[PW91] LaAlO3 (P3m1): V/N = 14 Å^3/atom; vs expt.: LaAlO3 (Pm-3m): volume = 11.08 Å³/atom (diffraction)
[GGA-PBEsol] PtPdSi (F-43m): V/N = 17 Å^3/atom
[LDA] Li2BiNbO6 (P4/m): V/N = 12 Å^3/atom
[PET-OMat-S (machine-learned potential)] LaGa3Te4 (I422): V/N = 28 Å^3/atom
[r²SCAN] B1 InAs, +0.8% biaxial strain in the (111) plane: V/N = 23 Å^3/atom; vs expt.: unstrained InAs (F-43m): volume = 27.79 Å³/atom (diffraction)
[GGA-PBE] CuGaSSe (Pmm2), -2% biaxial strain in the (001) plane: V/N = 21 Å^3/atom
[GGA-PBE] VPtS4 (P2/m), at 6 GPa: V/N = 17 Å^3/atom
[LAK] BaSrHf2O6 (P4/mmm): V/N = 14 Å^3/atom
[PBEsol+D3] Sb2Te3 (R-3m): V/N = 30 Å^3/atom; vs expt.: volume = 31.24 Å³/atom (diffraction)
[optB86b-vdW] NiZnGa2 (P-3m1): V/N = 16 Å^3/atom
[PBE+D3] InAl2GaO6 (R3), +2% biaxial strain in the (0001) plane: V/N = 10 Å^3/atom
[SevenNet-0 (machine-learned potential)] CrSi2 (P6_422): V/N = 12 Å^3/atom; vs expt.: volume = 12.02 Å³/atom (diffraction)
[MACE-MPA-0 (machine-learned potential)] TiW3Al2C2 (P-3m1), P-3m1 order with 0% unlike pairs: V/N = 13 Å^3/atom
[LDA] MoSSe (P-3m1): V/N = 18 Å^3/atom
[GFN1-xTB (tight binding)] Si2C3 (I-4m2), -2.4% uniaxial strain along [001]: V/N = 10 Å^3/atom
[GGA-PBE] Pb2ZrTiO6 (R3m): V/N = 14 Å^3/atom